- Fr2Zn2Se3 [C2/m]: r2SCAN+rVV10 mean atomic volume 31.0 Å^3/atom
- BaSc2O4 [Cmcm]: r2SCAN mean atomic volume 13.5 Å^3/atom [measured: BaSc2O4 (C2/c): volume 14.05 Å³/atom (diffraction)]
- NdSm4N5 [I4]: r2SCAN mean atomic volume 16.3 Å^3/atom
- Ba2ZnSbTe5 [Cmc21]: r2SCAN+rVV10 mean atomic volume 35.0 Å^3/atom